Benchmark for LaRhSi3 (I4mm)

Electron-phonon coupling. Calculations give 0.45 with linear response in PBEsol, 0.54 with DFT (r2SCAN) and 0.454 with DFT (PBEsol). In the lab it is 0.5 (BaNiSn3-type tetragonal, ceramic, by McMillan's formula, specific heat with McMillan inversion).

Superconducting temperature. Calculations give 2.2 K with DFT (r2SCAN), 1 K with anisotropic Eliashberg theory in PBEsol, 0.9 K with isotropic Eliashberg theory in PBEsol, 2.6 K with r2SCAN, by McMillan's formula and 2.6 K with r2SCAN, by Allen and Dynes formula. Measurements give 2.7 K (tI10 (BaNiSn3 type)).

Lattice constant c. Calculations give 9.795 Å with DFT (PBEsol), 9.878 Å with DFT (PBE) and 9.863 Å with DFT (r2SCAN). In the lab it is 9.836 Å (BaNiSn3-type tetragonal, 300 K, powder X-ray diffraction) and 9.829 Å (BaNiSn3 type, powder x-ray diffraction).

Debye temperature. Calculations give 418 K with DFT (r2SCAN). Experiment gives 357 K (BaNiSn3 type, calorimetric, low-temperature heat capacity).

Band gap. Calculations give 0.00 eV with DFT (PBE), 0.00 eV with rev-vdW-DF2, 0.00 eV with PBEsol+SOC, 0.00 eV with rVV10, 0.00 eV with RPBE, 0.00 eV with rSCAN, 0.00 eV with PW91, 0.00 eV with r2SCAN+rVV10+SOC, 0.00 eV with hybrid DFT (HSE06), 0.00 eV with optB88-vdW, 0.00 eV with DFT (PBEsol), 0.00 eV with DFT (r2SCAN), 0.00 eV with revPBE and 0.00 eV with DFT-LDA. Experiment gives 0 eV (a metal, no gap).

Lattice constant a. Calculations give 4.239 Å with DFT (PBEsol), 4.284 Å with DFT (PBE) and 4.272 Å with DFT (r2SCAN). Experiment gives 4.269 Å (BaNiSn3 type, powder x-ray diffraction).